First-principles data

Calculations on YTaN2O (space group Pmc21) with MACE-MPA-0 (machine-learned potential) yield a volume of 12.9 Å³ per atom.
Calculations on ordered YTe₀.₅S₀.₅ (space group R3̄m) with SevenNet-l3i5 (machine-learned potential) yield a volume of 25.4 Å³ per atom.
With DFT (LDA), we obtain for AgCa₂Mg (space group Cmmm) a volume of 25.4 Å³ per atom.
Calculations on zinc sulfide (space group P3m1) (ε_biax = +1% in the (112̄0) plane) with MACE-MPA-0 (machine-learned potential) yield a volume of 20.5 Å³ per atom. Experiment gives unstrained ZnS (4-layer polytype, P63mc) a volume of 19.81 Å³/atom (diffraction).
With DFT (LDA), we obtain for O₆PtSr₂Ti (space group I4/m) a volume of 11.6 Å³ per atom.
With DFT (LDA), we obtain for CuS₂Sc (space group P3m1) a volume of 17.0 Å³ per atom. In the lab, CuS2Sc (P3m1) shows a volume of 18.40 Å³/atom (diffraction).
Calculations on ThOsH6 (space group R-3m) (at 6 GPa) with hybrid DFT (HSE06) yield a volume of 8.1 Å³ per atom.
Calculations on Mg₅O₇Zn₂ (space group I4/mmm) (under 2.5 GPa) with PET-MAD-S 1.6+D3(BJ) (machine-learned potential) yield a volume of 9.1 Å³ per atom.